DFT results

compound	symmetry	case	functional	remark	result	experimental value
Zr2Ni2GaSb	I-42d	-	PET-OMat-S (machine-learned potential)	-	cell volume per atom 18.2 Å3/atom	-
33R-silicon carbide	-	(0001) plane strained biaxially by +3%	r²SCAN	-	unit-cell edge length a 3.171 Å; unit-cell parameter c 82.68 Å; calculated density 3.052 g/cm3; nearest-neighbor distance averaged over all atoms 1.894 Å; distance from carbon to the closest atom in its first coordination shell 1.891 Å; maximum first-shell bond length around carbon 1.932 Å	unstrained SiC (33R, R3m): a = 3.08, c = 83.1 Å; unstrained SiC (4H, P63mc): density = 3.16 g/cm³
CaAl2SnO6	R3	-	MACE-MPA-0 (machine-learned potential)	without LO-TO splitting	highest Γ-point phonon frequency 694 1/cm	-
B3N2As	I-4m2	P = 5 GPa	r²SCAN	-	relative volume variation -1.860 %	-
NaBiSe2	R3m	-	r²SCAN	-	cell volume per atom 27.5 Å3/atom	-
BaOCl	C2/m	-	PBEsol+D3	-	computed direct band gap 2.610 eV	-
ZrFeRhGa	F-43m	(001) plane strained biaxially by -0.75%	r²SCAN	-	calculated density 9.200 g/cm3; nearest-neighbor distance averaged over all atoms 2.656 Å; distance from zirconium to the closest atom in its first coordination shell 2.656 Å; maximum first-shell bond length around zirconium 2.656 Å; (001) out-of-plane strain 0.636 %	-
Nb5In	P4/mmm	(001) plane strained biaxially by +1.2%	PET-OMat-S (machine-learned potential)	without LO-TO splitting	highest Γ-point phonon frequency 208 1/cm	-
RbTl2CO3F	P21/m	-	SevenNet-0 (machine-learned potential)	doubtful: the cell and its end members may not have kept one structure	ΔE_mix vs. P63/m Tl3CO3F and P63/m Rb3CO3F -15.77 meV/atom	-
hafnon (hafnium silicate)	-	(001) plane strained biaxially by +1%	GGA-PBEsol	-	low-frequency dielectric constant 12.1	unstrained HfSiO4 (I41/amd): static permittivity = 9.71 (powder, LCR meter at 1 MHz)
YSeO3F	P21/m	-	DFT-LDA	-	computed direct band gap 4.087 eV	-
Mn2PtGe	P4/mmm	-	GGA-PBEsol	-	electronic density of states near the Fermi level (within about 0.2 eV) 0.725 states/eV per atom; ⟨v_F⟩ 2.718 10⁵ m/s; spin polarisation near the Fermi level -4.46 %; shear modulus (VRH average) 81.17 GPa; Hill-averaged Young's modulus 211.9 GPa; elastic constant C11 246.1 GPa	-